* Fe4MoV5 (space group P4/mmm): rVV10 lowest Γ-point phonon frequency excluding acoustic modes (imaginary reported as negative) 65.66 cm^-1
* calcium orthogermanate (space group Ama2): SCAN CBM effective mass 0.43 mₑ
* divanadium carbide (space group I4/mcm): r2SCAN meta-GGA computed band gap Eg 0.0 eV; vs lab value: VC0.5 (alloy, orthorhombic, Pbcn): band gap = 0 eV (a metal, no gap)
* TaCs2Cl4I2 (space group I4/mmm): DFT-LDA E_form -1.7 eV per atom
* Ga3CuPd4Ce2 (space group P-4m2): PET-OMat-S (machine-learned potential) E_form -0.7 eV per atom
* tungsten (space group Pm-3n), +2% uniaxial strain along [111]: DFT (PBEsol) cell volume per atom 16 Å^3/atom; vs lab value: unstrained W (Pm-3n): volume = 16.42 Å³/atom (diffraction)
* Fe2MnRh6Ti3 (space group C2/m): DFT (PBEsol) (remark: not the ground state) cell volume per atom 13 Å^3/atom
* PbGe3Si14C2 (space group Pm), +2% biaxial strain in the (100) plane: PET-MAD-S 1.6 (machine-learned potential) cell volume per atom 20 Å^3/atom
* CoFeAs (space group P-62m): PBEsol+SOC density of states within about 0.2 eV of the Fermi energy 0.672 states/eV per atom, largest on-site spin moment 1.971 Bohr magnetons, largest orbital moment magnitude on any atom 0.047 Bohr magnetons
* MoAl6O12 (space group R-3): PET-OMAD-S (machine-learned potential) (remark: without LO-TO splitting) highest Γ-point phonon frequency 843 cm^-1
* Al2Co4MoTa (space group P4/mmm), +1.5% biaxial strain in the (001) plane, other dimensions held: MGGAC magnetic moment 0.6 μ_B/atom
* Pt2Co (space group Immm), spins parallel: r2SCAN meta-GGA density of states within about 0.4 eV of the Fermi energy 0.773 states/eV per atom, spin polarization near the Fermi level -33.91 %, largest on-site spin moment 2.178 Bohr magnetons
* D019 trititanium aluminide, -2.4% biaxial strain in the (10-10) plane: optB88-vdW computed band gap Eg 0.0 eV; vs lab value: unstrained Ti3Al (P63/mmc): band gap = 0 eV (metallic, no gap)
* Mn5Co6In (space group Cmmm): r2SCAN meta-GGA density of states within about 0.4 eV of the Fermi energy 0.759 states/eV per atom, spin polarization near the Fermi level 43.51 %, largest on-site spin moment 3.240 Bohr magnetons
* Pd2HfBaSb2 (space group P-3m1): WC density of states within about 0.2 eV of the Fermi energy 0.373 states/eV per atom
* Pt2RhFe3 (space group P3m1): HISS density of states within about 0.2 eV of the Fermi energy 0.302 states/eV per atom, spin polarization near the Fermi level -20.28 %, largest on-site spin moment 3.421 Bohr magnetons
* Sr4Ba2N3H3 (space group C2/m), +1% biaxial strain in the (010) plane: DFT (PBEsol) CBM effective mass 0.55 mₑ
* 4H-gallium(II) selenide, +2.4% uniaxial strain along [1-100], other dimensions held: HSE06+D3 computed smallest valence-to-conduction band gap at the same k-point 1.657 eV, strain-induced change in total energy 3.270 meV per atom, tension-positive uniaxial stress 2.293 GPa; vs lab value: GaSe (P63mc): band gap = 2.3 eV (film, 3 layers, 77 K, scanning tunnelling spectroscopy)
* Ni2Mg (space group Pnma): HISS computed band gap Eg 0.0 eV
* WV2O8 (space group P1): r2SCAN meta-GGA (remark: doubtful: it includes the strain energy of another functional's geometry) E_form -2.4 eV per atom
* Ni7Ta (space group C2/m): r2SCAN meta-GGA E_form -0.1 eV per atom
* Sn3Ge3Se5Te (space group P3m1): r2SCAN meta-GGA CBM effective mass 0.34 mₑ
* CoRh4Si2 (space group R-3m), spins 120° spiral: optB86b-vdW largest on-site spin moment 1.618 Bohr magnetons
* AgCrTi2 (space group P4/mmm), on the lattice of Zr2CrAg: AM05 density of states within about 0.2 eV of the Fermi energy 1.046 states/eV per atom
* Zr5B4 (space group R-3m): GAM density of states within about 0.2 eV of the Fermi energy 0.602 states/eV per atom
* SnPt2S2Se4 (space group P3m1): vdW-DF (remark: doubtful: it includes the strain energy of another functional's geometry) E_form -0.3 eV per atom
* Sn2HfF8 (space group C2/m), +1.5% biaxial strain in the (001) plane: evGW0@r2SCAN computed band gap Eg 6.8 eV
* ordered AlSb0.6As0.4 (space group C2): r2SCAN meta-GGA computed smallest valence-to-conduction band gap at the same k-point 1.874 eV
* nickel nitride (space group P6_322): PBEsol+DMFT largest long-lived d-shell local moment in the paramagnetic state 0.089 Bohr magnetons, largest instantaneous d-shell magnetic moment 1.073 Bohr magnetons, mass enhancement m*/m 1.547
* WTa2S2Te4 (space group P3m1): rMGGAC density of states within about 0.2 eV of the Fermi energy 0.762 states/eV per atom
* MnIr (space group P4/mmm): DFT-LDA density of states within about 0.4 eV of the Fermi energy 0.998 states/eV per atom, largest on-site spin moment 1.530 Bohr magnetons, magnetocrystalline anisotropy energy (positive for an easy axis) 0.291 meV per atom, E_MCA/V (easy axis positive) 3.805 MJ/m³, orbital moment of the most magnetic element 0.039 Bohr magnetons
* RhPbF6 (space group R-3m), on the lattice of BaRhF6: HSE06 hybrid DFT largest on-site spin moment 0.755 Bohr magnetons